Computed values

ScGeSbTe4 in Cmme (+0.8% biaxial strain in the (001) plane) was studied in PBE, where its lattice parameter a equals 8.530 Å, its lattice parameter b equals 11.93 Å, its c lattice constant equals 8.539 Å, its ρ equals 5.733 g/cm^3, its average nearest-neighbor distance equals 2.983 Å and its shortest Sc–neighbor distance in the first coordination shell equals 2.981 Å.
Within PBEsol, MgInAlO4 in Imma (+1% uniaxial strain along [001]) is found to have a lattice parameter a of 5.906 Å, a lattice parameter b of 6.104 Å, a c lattice constant of 8.701 Å, a ρ of 4.873 g/cm^3, an average nearest-neighbor distance of 1.980 Å and a shortest Al–neighbor distance in the first coordination shell of 1.927 Å.
Within rVV10, NbWS4 in P-6m2 is found to have a lattice parameter a of 3.292 Å, a c lattice constant of 12.34 Å, a ρ of 5.808 g/cm^3 and an average nearest-neighbor distance of 2.471 Å.
Within PBE, rhombohedral Al4HfZrC5 in R3m is found to have a lattice parameter a of 3.342 Å, a c lattice constant of 41.07 Å, a ρ of 5.489 g/cm^3, an average nearest-neighbor distance of 2.092 Å, a shortest C–neighbor distance in the first coordination shell of 1.949 Å and a longest C–neighbour distance in the first coordination sphere of 2.383 Å.
Within PBE, orthorhombic CdInAlO4 in Imma ((001) plane strained biaxially by -1.2%) is found to have a lattice parameter a of 6.022 Å, a lattice parameter b of 6.356 Å, a c lattice constant of 9.105 Å, a ρ of 6.064 g/cm^3, an average nearest-neighbor distance of 2.024 Å and a shortest O–neighbor distance in the first coordination shell of 1.948 Å.
Within PBE+D3(BJ), BiS2 in C2/m is found to have a lattice parameter a of 15.80 Å, a lattice parameter b of 3.997 Å, a c lattice constant of 11.20 Å, a ρ of 6.513 g/cm^3, an average nearest-neighbor distance of 2.465 Å and a lattice angle β of the conventional cell of 128.0 degrees.
rhombohedral Ag3AsSe3 in R3c was studied in PBEsol, where its lattice parameter a equals 11.34 Å, its c lattice constant equals 8.376 Å, its ρ equals 6.790 g/cm^3, its average nearest-neighbor distance equals 2.493 Å, its shortest As–neighbor distance in the first coordination shell equals 2.453 Å and its longest As–neighbour distance in the first coordination sphere equals 2.453 Å. In the lab, it shows a = 11.299, c = 8.759 Å (diffraction).
wurtzite CuCl in P63mc (+1% uniaxial strain along [1-100]) was studied in PBE, where its lattice parameter a equals 3.854 Å, its c lattice constant equals 6.324 Å, its ρ equals 4.073 g/cm^3, its average nearest-neighbor distance equals 2.345 Å, its shortest Cu–neighbor distance in the first coordination shell equals 2.345 Å and its longest Cu–neighbour distance in the first coordination sphere equals 2.364 Å. Measurements on unstrained CuCl (phase not stated) find a density of 4.14 g/cm³ (cubic crystals). Measurements on unstrained CuCl (wurtzite, P63mc) find a = 3.91, c = 6.42 Å (298 K).
Within PBE, monoclinic Li5TaO5 in C2/m (uniaxial [100] strain of +0.8%) is found to have a lattice parameter a of 9.898 Å, a lattice parameter b of 4.016 Å, a c lattice constant of 5.848 Å, a ρ of 4.462 g/cm^3, an average nearest-neighbor distance of 1.977 Å and a shortest Ta–neighbor distance in the first coordination shell of 1.997 Å.
ilmenite-type MnGeO3 in R-3 was studied in PBEsol, where its lattice parameter a equals 5.008 Å, its c lattice constant equals 14.31 Å, its ρ equals 5.626 g/cm^3 and its average nearest-neighbor distance equals 1.919 Å. As measured, it has a = 5.013 Å (ilmenite, high-pressure phase). As measured, MnGeO3 (orthopyroxene (enstatite type), Pbca) has a density of 4.777 g/cm³ (X-ray lattice constants).
Within PBEsol, orthorhombic PbSiGe2 in Pmm2 (uniaxial [100] strain of -0.8%) is found to have a lattice parameter a of 4.117 Å, a lattice parameter b of 4.193 Å, a c lattice constant of 6.005 Å, a ρ of 6.096 g/cm^3, an average nearest-neighbor distance of 2.513 Å and a shortest Si–neighbor distance in the first coordination shell of 2.455 Å.
kesterite-type CZTSe was studied in PBE, where its lattice parameter a equals 5.769 Å, its c lattice constant equals 11.53 Å, its ρ equals 5.426 g/cm^3, its average nearest-neighbor distance equals 2.468 Å, its shortest Cu–neighbor distance in the first coordination shell equals 2.436 Å and its longest Cu–neighbour distance in the first coordination sphere equals 2.442 Å. When it is measured, a = 5.702, c = 11.352 Å (powder) and the density is 5.657 g/cm³ (tetragonal, single crystal, grown by chemical transport, X-ray density).
In2GaAlSe6 in R3 (+1% uniaxial strain along [0001]) was studied in PBE, where its lattice parameter a equals 6.734 Å, its c lattice constant equals 18.54 Å, its ρ equals 5.477 g/cm^3, its average nearest-neighbor distance equals 2.614 Å, its shortest In–neighbor distance in the first coordination shell equals 2.705 Å and its longest In–neighbour distance in the first coordination sphere equals 2.934 Å.
monoclinic RuIrSe4 in P2/m was studied in rVV10, where its lattice parameter a equals 5.294 Å, its lattice parameter b equals 3.674 Å, its c lattice constant equals 6.436 Å, its ρ equals 8.080 g/cm^3, its average nearest-neighbor distance equals 2.532 Å and its lattice angle β of the conventional cell equals 90.01 degrees.
Within PBEsol, TiSi2-type titanium digermanide (uniaxial [010] strain of -0.75%) is found to have a lattice parameter a of 4.996 Å, a lattice parameter b of 8.463 Å, a c lattice constant of 8.739 Å, a ρ of 6.943 g/cm^3, an average nearest-neighbor distance of 2.610 Å and a shortest Ge–neighbor distance in the first coordination shell of 2.610 Å. As measured, TiGe2 (Fddd) has a = 8.611, b = 5.031, c = 8.789 Å (powder XRD, on the paper's own axes). As measured, unstrained TiGe2 (TiSi2 type, Fddd) has a density of 6.69 g/cm³ (X-ray).
Within PBEsol, Ag2Cd in I4/mmm (+0.75% biaxial strain in the (001) plane) is found to have a lattice parameter a of 3.411 Å, a c lattice constant of 9.160 Å, a ρ of 10.23 g/cm^3, an average nearest-neighbor distance of 2.845 Å, a shortest Cd–neighbor distance in the first coordination shell of 2.864 Å and a longest Cd–neighbour distance in the first coordination sphere of 3.411 Å.